DFT results

orthorhombic AlCr₅ in Cmmm
functional: DFT (r2SCAN)
remark: doubtful
total magnetic moment per atom: 0.50 μB/atom

monoclinic ordered TaMoS₁.₅Se₂.₅ in Cm
functional: rev-vdW-DF2
V/N: 20.3 Å³/atom

tetragonal WNbGeSi₃ in P4mm, neutral point defect V_W, relative to the pure elements, supercell of 24 atoms
functional: MACE-MPA-0 (machine-learned potential)
ΔE_f: 2.74 eV

tetragonal Cu₅Ag in P4/mmm
functional: DFT (PBEsol)
DOS near E_F (about ±0.2 eV): 0.297 states/eV per atom
G_Hill: 49.51 GPa
isotropic Young's modulus in the Voigt–Reuss–Hill (VRH) scheme: 134.3 GPa
C11: 233.3 GPa
C12: 95.78 GPa
C13: 144.1 GPa

monoclinic ordered In₀.₂₅Al₀.₇₅As₀.₂₅Sb₀.₇₅ in Cm, (010) surface, 6.5 Å thin film
functional: DFT (r2SCAN)
calculated band gap E_g: 0.41 eV

monoclinic BiIrP in P2₁/c, (010) surface, 9.4 Å thin film
functional: DFT (r2SCAN)
surface energy: 1.11 J m-2

FePd5Au2 in I4/mmm
functional: DFT (r2SCAN)
unit-cell parameter a: 5.660 angstrom
length of lattice vector c: 7.650 angstrom

tetragonal KHI₂ in I4/mcm
functional: DFT (r2SCAN)
C33: 13.70 GPa
C44: 4.05 GPa
ν_H: 0.269
polycrystalline longitudinal sound velocity: 2.340 km s⁻¹
S-wave velocity of the polycrystalline material: 1.315 km s⁻¹
Θ_D (elastic): 133.3 K

monoclinic Ga₂Ni₄La₃ in C2/m, (010) surface, 4.2 Å thin film
functional: vdW-DF2
remark: doubtful: it includes the strain energy of another functional's geometry
surface energy: 0.74 J m-2

orthorhombic CuZr₂P in Amm2
functional: DFT (r2SCAN)
DOS near E_F (about ±0.4 eV): 0.575 states/eV per atom

Hf2AlC MAX phase in P63/mmc, (11-20) surface, 8.1 Å film
functional: HSE12
E_vac − E_F: 3.14 eV

LT-PtTiGe, point defect Li_Pt, 1 out of 8
functional: PBEsol+DMFT
highest long-lived on-site d-electron moment in the paramagnetic (PM) phase: 0.175 μB
max. instantaneous d moment: 1.588 μB

orthorhombic AgCNS, point defect Co_Ag, 1 out of 8
functional: TPSSh
calculated largest energy gap near the Fermi level: 2.081 eV
calculated energy of the lowest unoccupied state relative to the highest occupied state: 2.081 eV
M_tot per cell: 2 μB
largest atomic spin magnetic moment: 1.849 μB
experiment: AgCNS (C2/c): band gap = 3.4 eV (powder, nanostructure, diffuse reflectance)

rhombohedral AlCu₂Ni in R3m, (112̄0) surface, 3.9 Å thin film
functional: PET-OMat-S (machine-learned potential)
surface energy: 1.62 J m-2

trigonal Ga₂PtY₃Mg₃ in P31m, neutral point defect V_Y, relative to the pure elements, supercell of 27 atoms
functional: r2SCAN+SOC
remark: doubtful: it includes the strain energy of another functional's geometry
ΔE_f: 3.66 eV

orthorhombic ordered Ta₀.₆₂₅Nb₀.₃₇₅N in Amm2
functional: DFT (r2SCAN)
DOS near E_F (about ±0.4 eV): 0.165 states/eV per atom
ΔE_mix vs. P63/mmc NbN and P63/mmc TaN: -3.635 meV per atom

GeSe, Al substituting for Ge in a sheet, 3.7% Al
functional: DFT (r2SCAN)
M_tot per cell: 1 μB
largest atomic spin magnetic moment: 0.256 μB

monoclinic ZrY₂CaP₄ in P2/m, neutral point defect V_Y (site 2 of 2), supercell size: 32 atoms
functional: DFT (r2SCAN)
DOS near E_F (about ±0.4 eV): 0.358 states/eV per atom

AgPt₄, (101)-oriented film, approx. thickness: 10 Å, orientation: {531} (parent cubic basis), substitution: Ni for outermost Pt
functional: DFT (PBEsol)
DOS near E_F (about ±0.2 eV): 1.362 states/eV per atom
spin polarization around the Fermi energy: -23.88 %
largest atomic spin magnetic moment: 0.816 μB

rhombohedral NiPd₂Co₂ in R3m
functional: PET-OMat-S (machine-learned potential)
enthalpy of formation: 0.06 eV per atom

monoclinic ordered Hf₀.₇₅Zr₀.₂₅PdGe in Pm
functional: PET-OMat-S+D3(BJ) (machine-learned potential)
enthalpy of formation: -0.90 eV per atom

orthorhombic Sc₂S₃ in Fddd, point defect Sn_Sc (site 2 of 2), 1 out of 16
functional: DFT (r2SCAN)
unit-cell parameter a: 7.461 angstrom
length of lattice vector b: 10.47 angstrom
length of lattice vector c: 22.13 angstrom
mean dopant–neighbour distance over the 6 closest atoms: 2.646 angstrom
relative change in mean atomic volume: 1.189 %

rhombohedral CoFe₃Si₄ in R3, point defect Au_Fe, 1 out of 12
functional: HSE12s
DOS near E_F (about ±0.4 eV): 0.156 states/eV per atom
spin polarization around the Fermi energy: 16.70 %
M_tot per cell: 21.01 μB
largest atomic spin magnetic moment: 2.214 μB

tetragonal In₃PtMg₁₂ in P4/mmm, neutral point defect Ptᵢ, supercell size: 32 atoms
functional: r2SCAN+D3(BJ)+SOC
DOS near E_F (about ±0.4 eV): 0.376 states/eV per atom

monoclinic ordered CaZn₀.₅Cd₀.₅As₀.₂₅P₀.₇₅ in Pm
functional: DFT (PBEsol)
enthalpy of formation: -0.73 eV per atom

rhombohedral Sn₄CuCo in R3̄m, (112̄0) surface, 8.8 Å thin film
functional: WC
calculated band gap E_g: 0.00 eV

KZnSb in P-6m2, (11-20) surface, 4.5 Å film
functional: r2SCAN+SOC
surface energy: 0.45 J m-2

orthorhombic Al₁₂CoMn in Amm2
functional: DFT (r2SCAN)
DOS near E_F (about ±0.4 eV): 0.319 states/eV per atom

tetragonal Au₂SrP in I4̄m2, (100) surface, 8.7 Å thin film
functional: DFT (PBEsol)
surface energy: 0.85 J m-2

trigonal Sn₃HfSSe₇ in P3m1, point defect Sb_Se (site 4 of 7), 1 out of 21
functional: ωB97X
remark: doubtful: a missing or small moment may come from starting with too little spin, or none
calculated largest energy gap near the Fermi level: 0.260 eV
calculated energy of the lowest unoccupied state relative to the highest occupied state: 0.000 eV
M_tot per cell: 0.000 μB
largest atomic spin magnetic moment: 0.000 μB

monoclinic ordered Ga₀.₇₅Al₀.₂₅P₀.₇₅As₀.₂₅ in Pm
functional: DFT (r2SCAN)
enthalpy of formation: -0.54 eV per atom

PtPdCu6 in P4/mmm
functional: HSE03
DOS near E_F (about ±0.4 eV): 0.258 states/eV per atom